First-principles data

K4ZnP2 (space group C2221), (001) in-plane biaxial strain of +3%
functional: DFT (LDA)
average volume per atom: 30.2 A^3/atom
experiment: unstrained K4ZnP2 (R-3m): volume 34.53 Å³/atom (diffraction)

ordered Sc0.125Ga0.125Al0.75N (space group C2/m)
functional: MACE-MPA-0 (machine-learned potential)
bulk modulus K: 229 GPa

Li4AgCl5 (space group Immm)
functional: DFT-PBE
electron effective mass m*: 0.58 m0

TiTa2 (space group Fd-3m), with the lattice vectors of HfTa2
functional: MACE-MPA-0 (machine-learned potential)
lowest zone-centre optic mode frequency (negative when imaginary): 44.19 cm⁻¹

PdNi (space group R-3m)
functional: DFT-PBE
magnetic moment: 0.54 μ_B/atom

In3AlGa2S3Se3 (space group Cm)
functional: hybrid DFT (HSE06)
calculated energy band gap: 1.68 eV

C15 NbCr2 (space group Fd-3m), +1% biaxial strain in the (001) plane
functional: WC
density of states within about 0.2 eV of the Fermi energy: 1.116 states/eV per atom

C2Si (space group P3m1), (0001) in-plane biaxial strain of -3.6%
functional: Tersoff (force field)
lowest zone-centre optic mode frequency (negative when imaginary): 260.2 cm⁻¹

LiNO3 (space group R-3c)
functional: DFT-PBE
unit-cell edge length a: 4.754 Å
cell length c: 15.39 Å
mass density: 2.280 g/cm³
mean NN distance: 1.450 Å
experiment: a = 4.692, c = 15.215 Å (single crystal, single-crystal X-ray diffraction), density 2.38 g/cm³ (298 K)

ordered ZnS0.5Se0.5 (space group P3m1), (0001) in-plane biaxial strain of -0.5%
functional: DFT-PBE
remark: without LO-TO splitting
top zone-centre optical mode: 286 cm⁻¹

Ag2S (silver(I) sulfide) (space group Cmcm), Cmc2₁ starting structure
functional: DFT (r2SCAN)
average volume per atom: 20.4 A^3/atom
experiment: Ag2S (P21/c): volume 18.93 Å³/atom (diffraction)

B2 TiCo
functional: r2SCAN+rVV10
average volume per atom: 13.2 A^3/atom

YTaO4 (yttrium orthotantalate) (space group P-4m2)
functional: GW (G₀W₀@LDA)
calculated energy band gap: 3.94 eV
experiment: YTaO4 (phase not stated): optical gap 5.2 eV (luminescence excitation spectrum)

ordered Hf0.75Ti0.25S2 (space group P-4m2)
functional: WC
harmonic mean of the directional hole effective masses: 0.271 m0

rutile-type chromium(IV) oxide
functional: CHGNet 0.3.0 (machine-learned potential)
average volume per atom: 10.1 A^3/atom
experiment: volume 9.50 Å³/atom (diffraction)

ordered W0.5Mo0.5Se1.75Te0.25 (space group P3m1)
functional: GFN1-xTB (tight binding)
calculated energy band gap: 0.83 eV

Pb2ZrTiO6 (space group Pmm2), at 15 GPa
functional: DFT-PBEsol
calculated energy band gap: 2.24 eV

ordered AlP0.5As0.5 (space group R3m)
functional: DFT (LDA)
static relative permittivity: 10.9

ordered Sn0.2Si0.8C (space group I-4m2), (001) in-plane biaxial strain of +1.5%
functional: DFT-PBE
remark: doubtful
mean clamped-ion dielectric constant: 7.685
direction-averaged n(0): 2.772

Si2C3 (space group I-4m2)
functional: LAK
electron effective mass m*: 0.38 m0

4Hb-TaSe2 (space group P63/mmc), -3.6% biaxial strain in the (0001) plane
functional: DFT-PBE
density of states within about 0.4 eV of the Fermi energy: 0.494 states/eV per atom

Co2PtAl (space group Pmmm), (100) in-plane biaxial strain of +0.8%
functional: DFT-PBEsol
average volume per atom: 12.4 A^3/atom

Co2Ni3CuAl6 (space group Cm)
functional: DFT-PBE
formation energy: -0.56 eV/atom

Fe6PtAu (space group P4/mmm)
functional: DFT-PBEsol
c13: 173.4 GPa
c33: 243.0 GPa
c44: 106.0 GPa
max. atomic spin moment m_s: 2.659 μ_B

L12 PdAu3 (space group Pm-3m), -3% uniaxial strain along [001]
functional: PBE+SOC
remark: doubtful
density of states within about 0.2 eV of the Fermi energy: 0.338 states/eV per atom

KFeSiO4 (space group Pna21)
functional: PBE+U
magnetic moment: 0.00 μ_B/atom

MnFePd6 (space group P4/mmm), with the lattice vectors of MnFeNi6
functional: DFT-PBEsol
mean NN distance: 2.470 Å
average nearest-neighbor distance at the 12-coordinate Pd site: 2.475 Å

NbWS4 (space group P-6m2), (0001) in-plane biaxial strain of -1.6%
functional: vdW-DF-C09
density of states within about 0.2 eV of the Fermi energy: 0.418 states/eV per atom
elastic strain energy: 8.230 meV atom⁻¹
direction-averaged in-plane stress σ_ip (positive for tension): -4.772 GPa

Cs2Ge2Cl3I3 (space group P-4m2), on the lattice of Cs2Sn2Cl3I3
functional: DFT-PBEsol
mean NN distance: 3.087 Å
average nearest-neighbor distance at the 6-coordinate Ge site: 2.933 Å

SnO (tin(II) oxide), atomically thin sheet, uniaxial strain ε_xx = +0.5%, x ∥ shortest lattice vector
functional: DFT-PBEsol
valence band maximum below the vacuum level: 5.52 eV

Na2NiTiO4 (space group P2/m), (100) in-plane biaxial strain of +0.75%
functional: DFT-PBE
max. atomic spin moment m_s: 1.553 μ_B
elastic strain energy: 0.681 meV atom⁻¹
direction-averaged in-plane stress σ_ip (positive for tension): 1.698 GPa

ordered Sn0.5Ge0.5Se0.25S0.5Te0.25 (space group Pm), uniaxial [001] strain of -1.6%
functional: rev-vdW-DF2
d_max from Te to its first coordination shell: 2.915 Å
mean transverse normal strain: 0.437 %